First-principles data

Q: What does HSE06+D3(BJ) give for VMo3S7Se [#8] (uniaxial strain ∥ [001]: -3%, transverse dimensions constant)?
A: The computed band gap is 0.00 eV.

Task: estimate the SCAN+rVV10 result for B2 CaO (external pressure of 2 GPa).
Answer: conduction-band effective mass 0.60 m₀
When CaO (phase not stated) at ambient pressure is measured, the electron mass is 0.5 m_e (700 K, Hall mobility).

Q: What does AM05 give for Mg4AgAl3 [P4/mmm]?
A: The DOS within ~0.2 eV of E_F is 0.368 states/eV per atom.

Task: estimate the DFT-LDA result for HCl [#62] (external pressure of 3 GPa).
Answer: conduction-band effective mass 0.59 m₀

Q: What does r2SCAN+D3(BJ) give for VS3 [#63] (remark: not the ground state; doubtful: a missing or small moment may come from starting with too little spin, or none)?
A: The DOS within ~0.2 eV of E_F is 0.498 states/eV per atom.

Q: What does r2SCAN meta-GGA give for Ba4Sr3MgGe4 [#6]?
A: The conduction-band effective mass is 0.21 m₀.

Q: What does PET-OMat-S (machine-learned potential) give for Mn3Co5Pt2 [#156]?
A: The bulk modulus B_0 is 193 GPa.

Task: estimate the r2SCAN meta-GGA result for Sn2SeS3 [#26] (using the Pb2SeS3 cell parameters).
Answer: R(589 nm) 42.05 %, RI at 589 nm 4.073, extinction coefficient k at 589 nm 1.542, RI at 193 nm 1.254 and extinction coefficient k at 193 nm 1.930

Task: estimate the WC result for CoO [#216] (parallel spin alignment).
Answer: DOS within ~0.4 eV of E_F 1.120 states/eV per atom, spin polarization near E_F 12.96 % and maximum site-projected spin moment 1.587 Bohr magnetons
When CoO (Fm-3m) is measured, the ordered moment is 3.8 μB (for Co, bulk).

Task: estimate the rMGGAC result for Zr2Ir2InAl [#187].
Answer: DOS within ~0.2 eV of E_F 0.600 states/eV per atom

Q: What does EAM (force field) give for TiTa2W8 [C2/m]?
A: The cell volume per atom is 16.3 Å³/atom.

Q: What does GGA-PBEsol give for NaLi2CrO4 [#121]?
A: The cell volume per atom is 11.1 Å³/atom.

Task: estimate the HSE06+D3 result for CCl3F3Si [#12] (external pressure of 2 GPa).
Answer: a-axis length 11.35 angstrom, b lattice parameter 8.880 angstrom, lattice parameter c 5.881 angstrom, crystallographic density D_x 2.283 g cm⁻³, mean nearest-neighbour (NN) spacing 1.663 angstrom and minimum first-shell distance around F 1.345 angstrom
Measurements on CCl3F3Si (C2/m) find a = 11.644, b = 9.383, c = 6.227 Å (single crystal, single-crystal X-ray diffraction, on the paper's own axes).

Task: estimate the r2SCAN meta-GGA result for CaZnGa3 [I-4m2].
Answer: a-axis length 4.181 angstrom, lattice parameter c 10.90 angstrom, crystallographic density D_x 5.483 g cm⁻³ and mean nearest-neighbour (NN) spacing 2.653 angstrom

Task: estimate the PET-MAD-S 1.6 (machine-learned potential) result for SnMg7S6Se2 [P3m1].
Answer: lowest Γ-point phonon frequency excluding acoustic modes (imaginary reported as negative) -35.92 cm⁻¹

Task: estimate the GGA-PBEsol result for Li2ZnSiS2Te2 [#5].
Answer: cell volume per atom 22.9 Å³/atom

Task: estimate the SevenNet-0 (machine-learned potential) result for ZrW2AlC4 [#12].
Answer: Hill shear modulus 35.37 GPa, modulus of elasticity (Hill average) 102.2 GPa, ν_VRH 0.444, longitudinal wave velocity of the polycrystalline aggregate 5.936 km/s, S-wave velocity of the polycrystalline material 1.879 km/s and Debye temperature Θ_D from the average sound velocity 285.9 K

Task: estimate the PET-OMat-S (machine-learned potential) result for Zr3O [#167] (uniaxial strain ε = +1.5% along [11-20]).
Answer: cell volume per atom 18.1 Å³/atom
Measurements on unstrained Zr3O (R-3c) find a volume of 17.83 Å³/atom (diffraction).

Q: What does r2SCAN+rVV10 give for GeIn2Te4 [#166]?
A: The DOS within ~0.2 eV of E_F is 0.195 states/eV per atom.

Task: estimate the HSE06 hybrid DFT result for Rh2Sn3Pb [Fmm2].
Answer: bulk modulus B_0 118 GPa

Q: What does rVV10 give for C8H8Br4 [#14] (external pressure of 0.5 GPa) (remark: without LO-TO splitting)?
A: The ω_max(Γ) is 3033 cm⁻¹.

Task: estimate the DFT-LDA result for Na5CuN2 [I4/mmm].
Answer: cell volume per atom 21.7 Å³/atom

Q: What does GGA-PBEsol give for MgGa2O4 [#160]?
A: The ΔE_f is -2.23 eV atom⁻¹.

Task: estimate the BEEF-vdW result for 1T-TaTe2 [#164].
Answer: computed band gap 0.00 eV
Experimentally, TaTe2 (C2/m) has a band gap of 0 eV (metallic, no gap).